DFT results

crystal & space group & case & theory & remark & result & observed \\
\hline
Ni3Sn2Sb2 & C2/m & (001) surface, 5.1 Å film & PBEsol & - & surface energy per unit area 0.8 J/m2 & - \\
rock salt zirconium nitride & - & neutral interstitial O atom (O_i), N-rich environment, 32 atoms per supercell & PBEsol & doubtful: it includes the strain energy of another functional's geometry & defect formation energy -0.7 eV & - \\
Mo1 Nb1 & Pm-3m, No. 221 & - & PBE & - & formation energy -0.1 eV atom⁻¹ & - \\
Al1 Ga1 Se3 & Cm, No. 8 & (010)-oriented surface, 3.8 Å thick & HSE06@PBE & - & calculated E_g 1.8 eV & - \\
tantalum disulfide (TaS2) & - & Br substitutional on S (Br_S) in a sheet, +1% in-plane biaxial strain, 1 in 24 substituted & PBEsol & doubtful & work function 5.8 eV & - \\
Al2 Nb1 Ni1 & I-4m2, No. 119 & - & PET-OMat-S (machine-learned potential) & without LO-TO splitting & maximum zone-center phonon frequency (no LO-TO splitting) 365 cm⁻¹ & - \\
Al5 Ga1 N6 & P31m, No. 157 & (10-10)-oriented surface, 9.4 Å thick & HSE06@PBE & - & calculated E_g 4.1 eV & - \\
iron(II) oxide (FeO) & P42/mmc, No. 131 & - & PBE & not the ground state & net magnetization 1.0 Bohr magnetons per atom & - \\
Co3S4 & I41/amd & neutral Co interstitial, 28-atom cell, Co-rich & PBEsol & - & defect formation energy 0.4 eV & - \\
Nb1 O4 Ti1 & Cmmm, No. 65 & (100)-oriented surface, 9.9 Å thick & SevenNet-l3i5 (machine-learned potential) & - & surface energy per unit area 0.8 J/m2 & - \\
Mg3SnSe4 & Pm-3m & - & PBE & - & formation energy -1.0 eV atom⁻¹ & - \\
Cd2ZnTe3 & Imm2 & (010) surface, 6.7 Å film & HSE06@PBE & - & E_vac − E_CBM 3.2 eV & - \\
Hf1 O8 Sr4 Zr1 & P2/m, No. 10 & - & PBE & - & m_h* (harmonic average over directions) 1.374 m_0; ΔH_mix relative to Sr2HfO4 (Pbam) and Sr2ZrO4 (Pbam) 0.256 meV per atom & - \\
Ni1 Pt1 Si2 & Pmn21, No. 31 & (100)-oriented surface, 7.0 Å thick & PBEsol & - & DOS within ~0.2 eV of E_F 0.404 states/eV per atom & - \\
4H hexagonal silver & - & (0001)-oriented surface, 12.1 Å thick & SCC-DFTB (tight binding) & - & calculated E_g 0.0 eV & bulk Ag (phase not stated): band gap 0 eV (a metal, no gap) \\
Cs2 Ni1 O2 & I4/mmm, No. 139 & (110)-oriented surface, 12.3 Å thick & PBE & - & maximum spin magnetic moment on a single atom 1.131 Bohr magnetons & - \\
ordered Hf0.25Ti0.75O2 & C222, No. 21 & - & r2SCAN & - & calculated widest DOS gap near the Fermi level E_F 2.698 eV; calculated E_gap (HOMO-LUMO) 2.698 eV & - \\
lautite (CuAsS) & - & - & PET-MAD-S 1.6 (machine-learned potential) & - & formation energy -0.3 eV atom⁻¹ & formation enthalpy -64.11 kJ/mol (298 K, EMF with Cu+ solid electrolyte) \\
zinc blende cadmium selenide & - & (110)-oriented surface, 8.8 Å thick & revPBE & doubtful: it includes the strain energy of another functional's geometry & surface energy per unit area 0.2 J/m2 & - \\
Sn1 Te4 V1 & P2/m, No. 10 & neutral interstitial C atom (C_i), supercell of 24 atoms & rVV10 & - & DOS within ~0.4 eV of E_F 0.687 states/eV per atom; spin polarization near the Fermi level 9.18 %; M_tot per cell 0.594 Bohr magnetons; maximum spin magnetic moment on a single atom 1.294 Bohr magnetons & - \\
chalcopyrite magnesium silicon phosphide & I-42d, No. 122 & neutral antisite Si on the P sublattice (Si_P), 32-site supercell, all Δμ = 0 relative to the elemental phases & revPBE & doubtful: it includes the strain energy of another functional's geometry & defect formation energy 2.2 eV & - \\
TaMo & Pm-3m & (110) surface, 9.0 Å film & PBE & - & work function 4.6 eV & - \\
Co2 Fe5 Ni3 & P2/m, No. 10 & (110)-oriented surface, 8.5 Å thick & PBEsol & - & work function 4.6 eV & - \\
Ni1 P4 Si3 & I-42m, No. 121 & Al substitutional on Si (Al_Si) (site 1 of 2), substituted fraction x = 1/12 & LDA & - & lattice parameter along the a axis 5.149 Å; c 10.37 Å; average distance from the dopant site to its 4 nearest neighbors 2.332 Å; relative variation of the volume per atom 0.891 % & - \\
Ag2 Al5 Ni1 & Pmm2, No. 25 & - & MACE-MPA-0 (machine-learned potential) & - & compression modulus 93 GPa & - \\
PdAuSn6Bi2 & P2 & (001) surface, 11.7 Å film & PBEsol & - & work function 4.0 eV & - \\
CsCl-type SiRu & Pm-3m & neutral Ru vacancy, 32-atom cell, Ru-rich & SevenNet-l3i5 (machine-learned potential) & - & defect formation energy 1.6 eV & - \\
Ir1 Si2 Ti1 & Pmc21, No. 26 & (010)-oriented surface, 13.9 Å thick & PBEsol & - & mean distance to the closest neighbouring atom 2.396 Å; slab thickness between the outermost nuclei 13.44 Å; closest atom–atom distance 2.305 Å & - \\
Si8C7Ge & Pm & B substituting for C (site 7 of 7), 14.3% B & r2SCAN & - & lattice parameter along the a axis 5.655 Å; cell parameter along the b axis 3.108 Å; c 10.76 Å; average distance from the dopant site to its 4 nearest neighbors 2.004 Å; relative variation of the volume per atom 2.497 % & - \\
As2 Sc2 Se2 Zr1 & Pmmm, No. 47 & neutral Se self-interstitial (Se_i), 28-site supercell, all Δμ = 0 relative to the elemental phases & PET-OMat-S (machine-learned potential) & - & defect formation energy 0.1 eV & - \\
Co2 Si1 Sn1 V2 & P-4m2, No. 115 & - & PBE & doubtful & orientationally averaged electronic relative permittivity ε_r,∞ 30.93; long-wavelength index of refraction (isotropic average) 5.562 & - \\
Fe3Co2Pt & P2/m & (100) surface, 12.6 Å film & PBE & - & net magnetization 2.0 Bohr magnetons per atom & - \\